Calculated properties

Calculations on O<sub>4</sub>TaTi in Cmmm ([010] axis strained uniaxially by -1%) with CHGNet 0.3.0 (machine-learned potential) yield a volume of 11.4 Å³ per atom. With MACE-MPA-0 (machine-learned potential), we obtain for CoGa<sub>5</sub>Hf in P4/mmm (ε<sub>biax</sub> = -0.5% in the (001) plane) a volume of 15.9 Å³ per atom. Calculations on ordered InP<sub>0.25</sub>As<sub>0.75</sub> in R3m with GFN1-xTB (tight binding) yield a volume of 27.7 Å³ per atom. Calculations on ordered Si<sub>2.5</sub>Ge<sub>0.5</sub>N<sub>4</sub> in Pm ([100] axis strained uniaxially by +3%) with PET-MAD-S 1.6 (machine-learned potential) yield a volume of 10.8 Å³ per atom. Calculations on AlAs<sub>2</sub>Ga<sub>2</sub>P in P3m1 (ε<sub>biax</sub> = +0.75% in the (11-20) plane) with DFT-PBEsol yield a volume of 22.1 Å³ per atom. With DFT (LDA), we obtain for LaO<sub>3</sub>Sc in R-3c (at 6 gigapascals) a volume of 12.3 Å³ per atom. As measured, LaO3Sc (Pnma) at ambient pressure has a volume of 13.31 Å³/atom (diffraction). With DFT (LDA), we obtain for AgSTeY in Pmm2 (ε<sub>biax</sub> = -2% in the (001) plane) a volume of 23.3 Å³ per atom. With PET-OMat-S (machine-learned potential), we obtain for hexagonal B<sub>2</sub>Nb ([1-100] axis strained uniaxially by +1%) a volume of 9.4 Å³ per atom. With Stillinger-Weber (force field), we obtain for CdHgSeTe in P3m1 (-0.5% uniaxial strain along [0001]) a volume of 30.6 Å³ per atom. With DFT-PBEsol, we obtain for SrCaSb4O12 in P-31m a volume of 14.0 Å³ per atom. Calculations on gahnite (Al<sub>2</sub>O<sub>4</sub>Zn) with MACE-MPA-0 (machine-learned potential) yield a volume of 9.8 Å³ per atom. Experimentally, it has a volume of 9.44 Å³/atom (diffraction). With DFT-PBE, we obtain for ordered CdSn<sub>0.5</sub>Si<sub>0.5</sub>N<sub>2</sub> in Pc a volume of 14.0 Å³ per atom.